First-principles data

[HSE06 hybrid DFT] ZnCdSn2P3As in P1: lowest Γ-point phonon frequency excluding acoustic modes (imaginary reported as negative) = 67.63 1/cm
[r2SCAN meta-GGA] Co2Sr3O6 in I4/mmm (remark: doubtful: the run may have ended in a false, metastable or unconverged electronic or spin state; without LO-TO splitting): highest-frequency Γ mode without LO–TO splitting = 661 1/cm
[r²SCAN+SOC] Ti2ReB2 in P4/mbm: mean density of states in a window of roughly ±0.2 eV centred on E_F = 0.246 states/eV per atom
[vdW-DF-cx] Mg3NSb in Pm-3m, -0.8% biaxial strain in the (001) plane: atomic volume = 16.7 Å³/atom
[HSE06 hybrid DFT] Al5N4Sb in I-4m2: E_f = -0.96 eV atom⁻¹
[HISS+SOC] W2Cu in P-3m1: theoretical band-gap energy = 0.00 eV
[HSE06 hybrid DFT] copper(I) chromite in Cmcm, +1.5% uniaxial strain along [100]: maximum local spin moment = 2.850 μB; vs experimental value: unstrained CuCrO2 (R-3m): ordered moment = 2.8 μB (single crystal, for Cr, 5 K, neutron diffraction)
[DD-RSH-CAM] wurtzite-derived beryllium silicon nitride, -1.6% biaxial strain in the (001) plane: theoretical band-gap energy = 7.50 eV
[PET-OMAD-S (machine-learned potential)] ordered Mg0.4Zn0.6Te in Imm2: average κ_L at room temperature = 8.954 W/(m·K), orientation-averaged phonon thermal conductivity at room temperature for isotopically pure material = 9.210 W/(m·K)
[v2-sregTM] Mo8Ta in I4/mmm, +0.75% shear strain between [001] and [100]: mean density of states in a window of roughly ±0.2 eV centred on E_F = 0.517 states/eV per atom
[WC] L21 Co2MnGe, +1.6% uniaxial strain along [111], other dimensions held: net magnetization = 1.25 Bohr magnetons per atom; vs experimental value: unstrained Co2MnGe (L2_1, Fm-3m): saturation moment per atom = 1.21 μB
[BEEF-vdW] MoTiSSe3 in P3m1: mean density of states in a window of roughly ±0.2 eV centred on E_F = 0.337 states/eV per atom
[SG4] Mo2Ti2C3 in C2/m, +2.25% biaxial strain in the (001) plane: mean density of states in a window of roughly ±0.2 eV centred on E_F = 0.399 states/eV per atom, strain energy per atom = 16.72 meV/atom, mean biaxial stress (tension positive) = 10.30 GPa
[r2SCAN meta-GGA] zinc-blende magnesium selenide in F-43m, -1.5% biaxial strain in the (001) plane: strain energy per atom = 1.825 meV/atom, mean biaxial stress (tension positive) = -0.756 GPa
[HISS] ordered Sn2.5Ge0.5C2 in Imm2: theoretical band-gap energy = 0.00 eV
[r²SCAN+D3(BJ)] Sn3SeS5 in R3: direction-averaged hole mass m_h (harmonic mean) = 1.047 m_e
[DFT (PBEsol)] ScAsTe in P4/nmm: lattice parameter a = 3.880 Å, unit cell dimension c = 8.510 Å, density = 6.415 g/cm3, average nearest-neighbour interatomic distance = 2.852 Å
[DFT (PBEsol)] monoclinic CaGe2O5, -3% uniaxial strain along [010], other dimensions held (remark: without LO-TO splitting): highest-frequency Γ mode without LO–TO splitting = 870 1/cm
[HSE06 hybrid DFT] HfMgSb in P4/nmm: mean density of states in a window of roughly ±0.2 eV centred on E_F = 0.227 states/eV per atom, VRH shear modulus G = 45.79 GPa, Hill-averaged Young's modulus = 115.0 GPa, elastic tensor component C11 = 126.3 GPa, elastic tensor component C12 = 58.91 GPa, elastic tensor component C13 = 43.64 GPa
[r2SCAN meta-GGA] ordered Mg0.5Cd0.5S0.5Te0.5 in P3m1, -0.5% uniaxial strain along [0001]: lowest Γ-point phonon frequency excluding acoustic modes (imaginary reported as negative) = 41.73 1/cm
[r2SCAN meta-GGA] rhombohedral LaAlO3 in R-3c: atomic volume = 10.9 Å³/atom; vs experimental value: volume = 11.05 Å³/atom (diffraction)
[DFT (PBEsol)] AuRb2Br in Fm-3m (remark: without LO-TO splitting): highest-frequency Γ mode without LO–TO splitting = 75 1/cm
[r2SCAN meta-GGA] AuLaO3 in R-3c: density = 9.174 g/cm3, average nearest-neighbour interatomic distance = 2.194 Å, lattice parameter a = 5.984 Å, unit cell dimension c = 13.44 Å, mean distance d_avg of the 6 nearest atoms from the Au site = 2.148 Å
[HSE06 hybrid DFT] ordered Mg0.5Zn0.5S0.75Te0.25 in Amm2, at 3 GPa: lowest Γ-point phonon frequency excluding acoustic modes (imaginary reported as negative) = 48.44 1/cm
[DFT (PBEsol)] Ti2Pt2GeSi in R3m (remark: without LO-TO splitting): highest-frequency Γ mode without LO–TO splitting = 326 1/cm
[DFT (PBEsol)] hexagonal zinc telluride in P6_3mc, +2.4% biaxial strain in the (10-10) plane: strain energy per atom = 9.163 meV/atom, mean biaxial stress (tension positive) = 2.137 GPa
[DFT (PBEsol)] Zn2Pt2Ba in I4/mmm: elastic tensor component C33 = 133.1 GPa, elastic tensor component C44 = 34.15 GPa, Hill-averaged Poisson ratio = 0.371, polycrystalline P-wave velocity = 3.463 km s⁻¹, transverse sound velocity v_t of the polycrystalline aggregate = 1.567 km s⁻¹, Debye temperature from elastic wave velocities = 192.7 K
[PET-OMat-S (machine-learned potential)] SnGaPt10 in P-1: bulk modulus B_0 = 215 GPa
[r2SCAN meta-GGA] SnTaZr in P4/nmm: atomic volume = 21.1 Å³/atom
[r2SCAN meta-GGA] Al5InAs4P2 in P3m1: E_f = -0.60 eV atom⁻¹
[r2SCAN meta-GGA] Sc3Co6In2Ga in C2/m (remark: without LO-TO splitting): highest-frequency Γ mode without LO–TO splitting = 284 1/cm
[DFT (PBEsol)] CoMn8 in I4/mmm (remark: not the ground state; doubtful): elastic tensor component C33 = 423.8 GPa, elastic tensor component C44 = 195.1 GPa, Hill-averaged Poisson ratio = 0.304, polycrystalline P-wave velocity = 7.452 km s⁻¹, transverse sound velocity v_t of the polycrystalline aggregate = 3.955 km s⁻¹, Debye temperature from elastic wave velocities = 605.1 K